ZrCu2Si2 in Fmmm | r2SCAN+SOC | mean atomic volume: 14 Å3/atom
Mg2SO in Cmmm | HSE06 | mean atomic volume: 17 Å3/atom
La2LiCuSi2 in P-6m2 | r2SCAN+D4 | mean atomic volume: 22 Å3/atom
TiNbWAl in P4mm, pressure: 5 GPa | HSE06 | mean atomic volume: 16 Å3/atom
IrIn6 in P4/mmm, biaxially strained by +1.5% in the (110) plane | PET-MAD-S 1.6 (machine-learned potential) | mean atomic volume: 24 Å3/atom
MgCu4P2 in P42/mnm, -0.8% biaxial strain in the (001) plane | SevenNet-0 (machine-learned potential) | mean atomic volume: 13 Å3/atom
ordered Hg0.5Zn0.5S0.5Se0.5 in R3m | Stillinger-Weber (force field) | mean atomic volume: 24 Å3/atom
Mo4IrPt3 in Amm2 | OFR2 | mean atomic volume: 15 Å3/atom
Ca4H3F5 in P-43m | r2SCAN | mean atomic volume: 13 Å3/atom
YSc2Al6 in P6/mmm | MACE-MPA-0 (machine-learned potential) | mean atomic volume: 19 Å3/atom
MnCo3 in Pm-3m | OFR2 (remark: doubtful) | mean atomic volume: 10 Å3/atom
BaPbBO3Br in P3, -2.4% biaxial strain in the (0001) plane | PBEsol | mean atomic volume: 22 Å3/atom
tellurium disulfide in R-3m | rVV10 | mean atomic volume: 26 Å3/atom
Mg2SiO4 in P-3m1, +2% biaxial strain in the (0001) plane | r2SCAN+D3(BJ)-ATM | mean atomic volume: 11 Å3/atom; vs lab value: unstrained Mg2SiO4 (Pnma): volume 10.37 Å³/atom (diffraction)
ZnSbAs in P3m1 | mBEEF | mean atomic volume: 21 Å3/atom
NbCoNiAl in F-43m | PBEsol | mean atomic volume: 13 Å3/atom
Ti2BC in Amm2 | N12 | mean atomic volume: 10 Å3/atom
Ti3MoWAl in I4/mmm | optB86b-vdW | mean atomic volume: 16 Å3/atom
LaMnGa in P4/nmm | TM (remark: not the ground state; doubtful) | mean atomic volume: 22 Å3/atom
Ca2Sn3O8 in C2/m, +2% [010] uniaxial strain | optB88-vdW | mean atomic volume: 14 Å3/atom
AgMnInS3 in P1, biaxially strained by +1% in the (001) plane | HSE06 | mean atomic volume: 24 Å3/atom
Sr2LaTaO6 in C2/m | r2SCAN+D3(BJ) | mean atomic volume: 15 Å3/atom
K2PbI4 in C2/m | r2SCAN | mean atomic volume: 44 Å3/atom
ScHfGe4 in Pm | PBEsol | mean atomic volume: 18 Å3/atom